{"compound": "oxygen-deficient Y-doped rutile TiO₂ (2 Ti-site Y and 1 O vacancy in 8 f.u.)", "system": "lowest arrangement found, (101) film clamped to the lattice of MoO2, space group P1, the ideal rutile cell's axes", "method": "r2SCAN+rVV10", "remark": "not checked against measurements", "unit-cell dimension a [Å]": 4.668, "unit cell parameter b [Å]": 4.857, "c [Å]": 3.133, "V/f.u. [Å^3]": 35.29, "maximum angular distortion of the unit cell from 90° [deg]": 6.4}
{"compound": "O-substituted zinc blende Al₀.₆₇Sc₀.₃₃N, 6.25% on anion sites, with 2.08% of cation sites vacant to compensate", "system": "stress-free, one quasi-random Al31Sc16N45O3 cell", "method": "r2SCAN+rVV10", "remark": "not checked against measurements", "a-axis length [Å]": 4.528}
{"compound": "polar orthorhombic (Pca21) ZrO₂ with N on 3.12% of the anion sites and compensating vacancies on 1.56% of the O sites", "system": "(111) film at +2% biaxial strain, Zr32O61N2 cell", "method": "PBEsol", "remark": "not checked against measurements", "a-axis length [Å]": 5.295, "b-axis lattice parameter [Å]": 5.100, "lattice parameter c [Å]": 5.112}
{"compound": "polar orthorhombic (Pca21) ZrO2 with Ce on 12.5% of the cation sites, with the dopants filling adjacent cation planes in turn, normal to the polar phase's b axis", "system": "stress-free, Zr28Ce4O64 cell", "method": "r2SCAN", "a-axis length [Å]": 5.319, "b-axis lattice parameter [Å]": 5.127, "lattice parameter c [Å]": 5.156}
{"compound": "trigonal Ti₆O", "space_group": "No. 162", "method": "r2SCAN", "unit cell dimension a [Å]": 5.103, "c [Å]": 4.729, "expt.": "a = 5.13, c = 4.74 Å (diffraction)"}
{"compound": "polar orthorhombic (Pca21) Hf0.5Zr0.5O2 with Ga on 6.25% of the cation sites, Sc on 6.25% of the cation sites and compensating vacancies on 3.12% of the O sites", "system": "stress-free, one quasi-random Hf14Zr14Ga2Sc2O62 cell", "method": "r2SCAN", "remark": "not checked against measurements; a more distorted form of the stress-free polar phase is lower", "a-axis length [Å]": 5.262, "b-axis lattice parameter [Å]": 5.047, "lattice parameter c [Å]": 5.077}
{"compound": "Sc-substituted wurtzite GaN (50% cation-site substitution)", "system": "(0001) film at -3% biaxial strain, one quasi-random Ga24Sc24N48 cell", "method": "r2SCAN+rVV10", "remark": "not checked against measurements", "a-axis length [Å]": 3.282, "lattice parameter c [Å]": 5.326}
{"compound": "rutile phase of TiO₂", "system": "(100) film clamped to the lattice of SnO2, space group Pnn2, the ideal rutile cell's axes", "method": "LDA", "remark": "not checked against measurements", "unit-cell dimension a [Å]": 4.293, "unit cell parameter b [Å]": 4.724, "c [Å]": 3.192, "V/f.u. [Å^3]": 32.37}